First-principles data

21R-SiC [R3m], -1.6% biaxial strain in the (0001) plane by vdW-DF-C09 → hole effective mass m_h* harmonically averaged over directions 0.740 m_e [experiment: SiC (6H, P63mc): hole mass 1 m_e (p-type, Hall measurements)]
HfWO5 [Amm2] by PET-OMat-S (machine-learned potential) (remark: without LO-TO splitting) → ω_max(Γ) 865 1/cm
Ge2Si9C [P3m1], +0.8% biaxial strain in the (0001) plane by SevenNet-0 (machine-learned potential) → E_strained − E_unstrained 1.059 meV per atom, mean in-plane stress σ_∥ (positive = tensile) 1.104 GPa
Sr2Hg4TlIn [R-3m], uniaxially strained by -1.2% along [0001] by DFT-PBEsol → avg. transverse strain ε_T 0.437 %
Pt2NCl [P-4m2] by DFT-PBEsol → lowest zone-centre optic mode frequency (negative when imaginary) 101.8 1/cm
BaSnNb2O6 [P4/mmm], at 10 GPa by DFT-PBEsol → density of states within about 0.2 eV of the Fermi energy 0.288 states/eV per atom
GaAlO3 [R-3] by DFT-PBE (remark: without LO-TO splitting) → ω_max(Γ) 685 1/cm
Cd2SeTe [P-4m2] by DFT-PBE → atomic volume 33.4 Å³ per atom
TaSbO5 [P1], 33% unlike-species pairs, P1 ordering by DFT-PBE (remark: doubtful: it includes the strain energy of another functional's geometry) → ΔH_f -2.04 eV/atom
NaRbSn2I6 [P4/mmm] by DFT-r2SCAN (remark: doubtful: it includes the strain energy of another functional's geometry) → ΔH_f -0.97 eV/atom
δ-niobium nitride by rev-vdW-DF2 → longitudinal sound velocity v_l (polycrystalline) 7.686 km/s, transverse wave speed c_T in a polycrystalline solid 3.938 km/s, θ_D from the mean sound velocity 593.2 K [experiment: Debye temperature 363 K (calorimetric, heat capacity); NbN (hexagonal epsilon-NbN, P63/mmc): longitudinal speed of sound 8.77 km/s (ceramic, 300 K, ultrasonic interferometry), transverse speed of sound 4.91 km/s (ceramic, 300 K, ultrasonic interferometry)]
MnCo3 [P2/m] by DFT-PBE → density 8.321 g/cm3, average nearest-neighbor distance 2.449 Å, cell length a 2.483 Å, b-axis lattice constant 4.027 Å, c 4.697 Å, conventional unit cell angle β 100.1 °
TiNbSi2 [Pmmm], uniaxially strained by -3% along [010] by DFT-PBE → density of states within about 0.2 eV of the Fermi energy 0.583 states/eV per atom, avg. Fermi velocity v_F 4.615 10⁵ m/s, E_strained − E_unstrained 7.041 meV per atom, axial stress under uniaxial loading (tensile positive) -4.700 GPa
HfSnGe2O8 [I-4] by AM05 → electron effective mass m* 0.25 m_e
Al6P5As [C222] by WC → calculated E_g^dir 1.414 eV
BiSbS3, two-dimensional crystal, same cell size and shape as BiSbSe3 by GLLB-SC → calculated E_g^dir 1.955 eV
Mn2FePd3 [Pmmm] by DFT-PBEsol (remark: not the ground state; doubtful) → density of states within about 0.2 eV of the Fermi energy 0.732 states/eV per atom, spin polarisation in the vicinity of the Fermi level -58.97 %, largest local magnetic moment (spin contribution) 3.729 Bohr magnetons
SrHfS6, two-dimensional crystal by DFT-PBEsol → average nearest-neighbor distance 2.604 Å, vertical distance between the top and bottom atoms 8.379 Å, cell length a 3.602 Å, mean first-shell distance at the S site 2.755 Å
Sn2Si3 [Cm], -1% equibiaxial strain in (001) by SCAN (remark: doubtful: the gap is so narrow that the bands may be crossed or inverted) → calculated E_g^dir 0.101 eV
copper silver selenide (AgCuSe) [P4/nmm], uniaxially strained by +1% along [110] by DFT-PBEsol → cell length a 4.074 Å, c 6.101 Å, density 8.213 g/cm3, average nearest-neighbor distance 2.610 Å, minimum distance from Ag to its nearest neighbors 2.690 Å, longest Ag–neighbour distance in the first coordination sphere 2.918 Å [experiment: unstrained AgCuSe (tetragonal, P4/nmm): density 7.91 g/cm³; unstrained AgCuSe (eucairite, P4/nmm): a = 4.07, c = 6.29 Å]
Ge7Si [P3m1], uniaxially strained by -0.75% along [11-20] by PET-OMAD-S (machine-learned potential) → atomic volume 22.3 Å³ per atom
IrHf2NbO8 [Cmm2], uniaxially strained by +1.2% along [100] by DFT (LDA) → cell length a 6.760 Å, b-axis lattice constant 6.729 Å, c 6.163 Å, density 9.124 g/cm3, average nearest-neighbor distance 1.996 Å, minimum distance from Hf to its nearest neighbors 2.022 Å
CsPbBrCl2 [P4/mmm], -3% equibiaxial strain in (100) by GW (G0W0@PBE) → calculated E_g^dir 2.665 eV [experiment: unstrained CsPbBrCl2 (alloy, Pnma): band gap 2.88 eV]
CoNi2CuAl4 [Pmmm], uniaxially strained by -0.75% along [001] by PET-OMat-S (machine-learned potential) → atomic volume 12.2 Å³ per atom
SnS2 [I-42d] by GW (G0W0@LDA) → calculated E_g^dir 2.623 eV [experiment: SnS2 (CdI2 type, P-3m1): smallest direct gap 2.88 eV (single crystal, forbidden direct transitions, optical absorption)]
ZnCdSn2O6 [Cm], same cell size and shape as ZnCuSn2O6 by DFT-PBE → average nearest-neighbor distance 2.021 Å, mean distance d_avg of the 4 nearest atoms from the Cd site 2.188 Å
MgHgTe2 [Imma] by DFT (LDA) (remark: doubtful: it includes the strain energy of another functional's geometry) → ΔH_f -0.39 eV/atom
tungsten disulfide (WS2), two-dimensional crystal by DFT-PBE (remark: doubtful) → hole effective mass m_h* harmonically averaged over directions 0.410 m_e
MoReS4, two-dimensional crystal, uniaxial Δa/a_0 = +1% at fixed transverse dimensions, with a the shortest lattice vector by DFT (LDA) → density of states within about 0.2 eV of the Fermi energy 0.530 states/eV per atom
HfVSe2Te2, sheet by DFT-PBEsol → density of states within about 0.2 eV of the Fermi energy 0.521 states/eV per atom, spin polarisation in the vicinity of the Fermi level 62.86 %, largest local magnetic moment (spin contribution) 1.375 Bohr magnetons
TaW2Nb [F-43m] by PET-OMat-S (machine-learned potential) → ΔH_f -0.05 eV/atom
IrCoNi2Si4 [Pm], -1.2% equibiaxial strain in (001) by SCAN → density of states within about 0.2 eV of the Fermi energy 0.322 states/eV per atom